{"compound": "Ge3 S2 Sn2 Te3", "space_group": "Cm, #8", "system": "-0.5% uniaxial strain along [100]", "method": "PET-MAD-S 1.6 (machine-learned potential)", "atomic volume [Å3/atom]": 27}
{"compound": "Cd2 Hg2 Se3 Te1", "space_group": "R3m, #160", "method": "PET-OMAD-S (machine-learned potential)", "bulk modulus [GPa]": 47}
{"compound": "Ag1 Cu1 Mg1 Zr1", "space_group": "F4̄3m, #216", "method": "SevenNet-0 (machine-learned potential)", "E_f [eV/atom]": -0.1}
{"compound": "Mo1 O4 Sr1", "space_group": "R3̄m, #166", "system": "on the lattice of SrUO4", "method": "r²SCAN", "remark": "doubtful: two programs disagree under PBEsol; without LO-TO splitting", "highest-frequency Γ mode without LO–TO splitting [cm⁻¹]": 761, "experiment": "unstrained Mo1 O4 Sr1 (I41/a): highest zone-centre phonon 886 cm⁻¹ (powder, FT-Raman)"}